According to mBJ, Na₃MnCPO₇ in P2₁/m has a largest local spin magnetic moment μ_spin of 4.589 Bohr magnetons. At the DFT (PBEsol) level, In2BAs3 in Imm2 (remark: without LO-TO splitting) shows a highest phonon wavenumber at q = 0 (without LO–TO splitting) of 599 cm⁻¹. At the MACE-MPA-0 (machine-learned potential) level, La₃NaAu₂O₆ in C2/m shows an enthalpy of formation of -2.50 eV/atom. At the GW (G₀W₀@PBE) level, MgO in Fm-3m (at 1.5 GPa) shows a calculated minimum vertical band gap of 7.447 eV. In experiments on MgO (Fm-3m) at ambient pressure, the band gap is 7.8 eV. According to PBE+U, LiEuB3S6 in Cc has a magnetic moment of 0.64 Bohr magnetons per atom. At the RPBE level, SiC in P6̄m2 shows an enthalpy of formation of 1.04 eV/atom. In experiments on SiC (β, cubic, F-43m), the formation enthalpy is -65.3 kJ/mol (298 K). At the PBE+D4 level, AlBNAs in P6̄m2 (at 0.5 GPa) shows a volume of 15.9 Å³ per atom. At the PET-MAD-S 1.6 (machine-learned potential) level, ordered PbS₀.₅Se₀.₅ in C2/m shows an enthalpy of formation of -0.69 eV/atom. At the DFT (PBEsol) level, Ruddlesden–Popper Sr₃Ru₂O₇ in I4/mmm shows a volume of 12.9 Å³ per atom. As measured, it has a volume of 12.96 Å³/atom (diffraction). At the EAM (force field) level, W7Mo in P-4m2 (-2% uniaxial strain along [110]) shows a strain-induced change in total energy of 6.717 meV atom⁻¹ and a tension-positive uniaxial stress of -6.436 GPa. According to Tersoff (force field), ordered Ge₀.₂Si₀.₈ in R3m (+3.38% shear strain between [11-20] and [1-100]) has a strain-induced change in total energy of 4.274 meV atom⁻¹ and a tangential stress of 1.966 GPa. At the DFT (PBEsol) level, a two-dimensional crystal of CuSe (on the lattice of FeSe) shows a mean nearest-neighbor separation of 2.412 angstrom, a thickness d from the bottommost to the topmost atom of 3.190 angstrom and an average nearest-neighbor distance at the 8-coordinate Cu site of 2.486 angstrom. At the rev-vdW-DF2 level, Sc₂Ge₂Te₅ in P3̄m1 (-3.6% uniaxial strain along [0001]) shows a volume of 28.0 Å³ per atom. According to DFT (PBEsol), Ni2Si in Pnma (-0.5% uniaxial strain along [001]) has a volume of 10.6 Å³ per atom. Experimentally, unstrained Ni2Si (Pnma) has a volume of 10.87 Å³/atom (diffraction). At the PBE0 level, ordered Sc₀.₇₅In₀.₂₅N in Cmmm shows a calculated energy gap of 2.53 eV. At the DFT (PBEsol) level, Co₃NiGeSi₃ in Pm shows a volume of 11.8 Å³ per atom. According to PBEsol0, ordered Cd₀.₅Zn₀.₅Se in P3m1 has a calculated energy gap of 2.05 eV. Experimentally, Cd0.5Zn0.5Se (alloy, F-43m) has a band gap of 2.1 eV (experimental value quoted from Adachi's 2009 compilation). According to GFN1-xTB (tight binding), NbWSSe₃ in P3m1 (remark: without LO-TO splitting) has a highest phonon wavenumber at q = 0 (without LO–TO splitting) of 329 cm⁻¹. At the DFT (PBE) level, A15 Mo₃Si (-3% biaxial strain in the (110) plane, other dimensions held) shows a strain-induced change in total energy of 52.64 meV atom⁻¹ and an avg. in-plane stress (+ = tension) of -20.30 GPa. At the DFT (PBEsol) level, HgCd4Te5 in I-4 (on the lattice of HgZn4Te5) shows a conduction-band effective mass of 0.06 mₑ. According to WC, Zr₆CN₅ in P3̄m1 has an enthalpy of formation of -2.01 eV/atom. According to MACE-MPA-0+D3(BJ) (machine-learned potential), rhombohedral Al₄C₃ (+4.5% biaxial strain in the (11-20) plane) has a volume of 12.1 Å³ per atom. Measurements on unstrained Al4C3 (R-3m) find a volume of 11.42 Å³/atom (diffraction). According to PET-OMat-S (machine-learned potential), beta-quartz GeO₂ (at 9 GPa) has a volume of 15.2 Å³ per atom. As measured, GeO2 (P42/mnm) at ambient pressure has a volume of 9.23 Å³/atom (diffraction). According to DFT (PBEsol), breithauptite (NiSb) in P6₃/mmc (+1% uniaxial strain along [0001]) (remark: without LO-TO splitting) has a highest phonon wavenumber at q = 0 (without LO–TO splitting) of 252 cm⁻¹. According to DFT (PBEsol), a two-dimensional crystal of Hf₄ZrSnS₁₂ has a VBM depth below vacuum of 6.41 eV. According to DFT (PBEsol), BaPbHf₂O₆ in P4/mmm (-0.8% biaxial strain in the (001) plane) has a unit-cell parameter a of 4.099 angstrom, a unit cell dimension c of 8.293 angstrom, a ρ of 9.505 g/cm3, a mean nearest-neighbor separation of 2.224 angstrom, a shortest O nearest-neighbour distance of 2.049 angstrom and a d_max from O to its first coordination shell of 2.095 angstrom. At the DFT (PBE) level, Hf2SnSiO8 in Cmm2 (+1.5% biaxial strain in the (010) plane, other dimensions held) shows a conduction-band effective mass of 0.41 mₑ. According to revPBE, a sheet of BiSbSe3 has a calculated energy gap of 0.66 eV. According to DFT (PBE), Si₂CGe in P4̄m2 (-1% biaxial strain in the (001) plane) has a density of states within about 0.2 eV of the Fermi energy of 0.221 states/eV per atom, a strain-induced change in total energy of 2.073 meV atom⁻¹ and an avg. in-plane stress (+ = tension) of -2.221 GPa. According to rev-vdW-DF2, GaAlNSb in Pmm2 has a density of states within about 0.2 eV of the Fermi energy of 0.306 states/eV per atom and a mean Fermi speed of 7.396 10⁵ m/s. At the revPBE level, CdCrTe₂ in R3m shows a magnetic moment of 1.00 Bohr magnetons per atom. At the rVV10 level, ordered InCl₀.₅I₀.₅ in Amm2 (+3.6% biaxial strain in the (001) plane) shows a calculated energy gap of 1.27 eV.